Measurements on unstrained MgTiO3 (R-3) find a volume of 10.26 Å³/atom (diffraction).
Q: What does rigid-ion Morse (force field) give for ilmenite-type MgTiO3 (biaxial ε_∥ = +2%, (0001) plane)?
A: The average volume per atom is 11 Å^3/atom.

Task: estimate the DFT (PBE) result for Ti5HfCN5 (Cm, No. 8) (uniaxial [100] strain of -0.5%).
Answer: average volume per atom 10 Å^3/atom

Measurements on Li2CdGeS4 (Pmn21) find a volume of 21.10 Å³/atom (296 K, diffraction).
Q: What does MACE-MPA-0+D3(BJ) (machine-learned potential) give for wurtz-stannite Li2CdGeS4?
A: The average volume per atom is 21 Å^3/atom.

Q: What does DFT (PBEsol) give for PbTiO2Te (I4mm, No. 107) (at a pressure of 10 GPa)?
A: The average volume per atom is 16 Å^3/atom.

When CaCl2 (Pnnm) at ambient pressure is measured, the volume is 28.09 Å³/atom (diffraction).
Task: estimate the r2SCAN meta-GGA result for CaCl2 (P42/mnm) (at 1.5 GPa).
Answer: average volume per atom 27 Å^3/atom

Task: estimate the DFT-LDA result for K2NiF4-type Sr2MoO4 (at a pressure of 6 GPa).
Answer: average volume per atom 13 Å^3/atom

Q: What does DFT (PBE) give for GeCo (Pm-3m) (spins alternating (001) planes)?
A: The average volume per atom is 13 Å^3/atom.

Q: What does SevenNet-l3i5 (machine-learned potential) give for Ta3Nb2C5 (Cm) (+1.5% uniaxial strain along [001])?
A: The average volume per atom is 12 Å^3/atom.